Simulation summary

Within PET-MAD-S 1.6 (machine-learned potential), Cd4MgSe5 (space group I-4m2, no. 119) is found to have a second-order elastic constant C44 of 23.31 GPa, an isotropic Poisson ratio (VRH) of 0.349, a vL (polycrystal) of 3.692 km s⁻¹, a vt (polycrystal) of 1.780 km s⁻¹ and a Debye temperature (elastic) of 195.5 K.

DyCo3O6 (space group Cmmm, no. 65) was studied in PBE+U, where its E_f equals -1.89 eV per atom.

Within PBEsol, TiMo2NbSi4 (space group Pmm2, no. 25) is found to have an E_f of -0.40 eV per atom.

Within PBE, Ba3HfSn2O9 (space group P4/mmm, no. 123) is found to have an effective mass of electrons of 0.23 mₑ.

Within r2SCAN+rVV10, Al3P2As (space group P3m1, no. 156) is found to have a theoretical VBM–CBM gap of 1.63 eV.

TiCu (space group P-6m2) (at 5 GPa) was studied in EAM (force field) (remark: doubtful: it relaxed to a cell whose proportions differ from the given one's by over 8%), where its volume equals 14.4 Å³ per atom. Experimentally, TiCu (P4/mmm) at ambient pressure has a volume of 14.08 Å³/atom (diffraction).

Within LDA, Co5Ge2Si3 (space group P4/mmm, no. 123) (+1% biaxial strain in the (001) plane) is found to have a N(E) within ~0.2 eV of EF of 0.873 states/eV per atom, a spin polarization ratio near the Fermi energy of -21.87 % and a maximum local spin moment of 0.494 μ_B.

Within r2SCAN, scandium aluminate (space group Cm, no. 8) (remark: doubtful) is found to have an orientationally averaged effective hole mass (harmonic average) of 1.621 mₑ.

Within LDA, In3NP2 (space group P3m1) is found to have an E_f of -0.06 eV per atom.

SrCuO2 (space group Cmcm, no. 63) was studied in PBE, where its unit-cell parameter a equals 3.658 Å, its lattice constant b equals 16.24 Å, its c equals 3.988 Å, its mass density equals 5.135 g/cm^3 and its nearest-neighbor distance averaged over all atoms equals 2.055 Å. In experiments on SrCuO2 (Cmcm), a = 3.57, b = 16.32, c = 3.91 Å (300 K, on the paper's own axes) and the density is 5.32 g/cm³ (single crystal, X-ray density).

Within rev-vdW-DF2, Ga2BiBr (space group P-6m2, no. 187) is found to have a volume of 31.2 Å³ per atom.

TiCr2Ge6 (space group C222) (-1.5% biaxial strain in the (001) plane) was studied in BLYP, where its theoretical VBM–CBM gap equals 0.00 eV.

Cd3CoC4O12 (space group R-3, no. 148) was studied in PBE+U, where its magnetic moment equals 0.15 μB/atom.

Within PBE, TaAlB4 (space group Pmmm, no. 47) is found to have a compression modulus of 244 GPa.

MgCd2ZnO4 (space group Pm, no. 6) (+0.8% biaxial strain in the (100) plane) was studied in PBEsol, where its effective mass of electrons equals 0.14 mₑ.

Within r2SCAN, Pb2ZrTiO6 (space group P4mm) (remark: doubtful: it includes the strain energy of another functional's geometry) is found to have an E_f of -2.69 eV per atom.

Within PBE, Lu4Ni9As5 (space group R-3m) is found to have a unit-cell parameter a of 5.226 Å and a c of 34.23 Å.

Within HSE06@PBE, Zr3Ge3N8 (space group C2, no. 5) is found to have a theoretical smallest direct gap of 2.891 eV.

Within PET-OMat-S (machine-learned potential), GeWO5 (space group Pmc21, no. 26) is found to have a wavenumber of the lowest-lying optical phonon at the Brillouin zone centre (negative if imaginary) of 39.80 cm-1.

Mn2P (space group P-62m) was studied in PBEsol, where its magnetic moment equals 1.13 μB/atom.

Within PET-OMat-S+D3(BJ) (machine-learned potential), Ca6As2Cl3Br3 (space group Pmmm, no. 47) (-4.5% biaxial strain in the (001) plane, other dimensions held) is found to have an E_strained − E_unstrained of 44.31 meV/atom and an average in-plane normal stress (+ tensile, − compressive) of -6.508 GPa.

sulfur (space group P3221, no. 154) (+0.75% biaxial strain in the (0001) plane) was studied in PBEsol+D3, where its effective mass of electrons equals 0.48 mₑ.

Within rVV10, Ge2SbInTe5 (space group P3m1) is found to have an E_f of -0.15 eV per atom.

Within PBE+D3(BJ), Hf2I3Br3 (space group Pm, no. 6) (remark: doubtful) is found to have a volume of 33.3 Å³ per atom.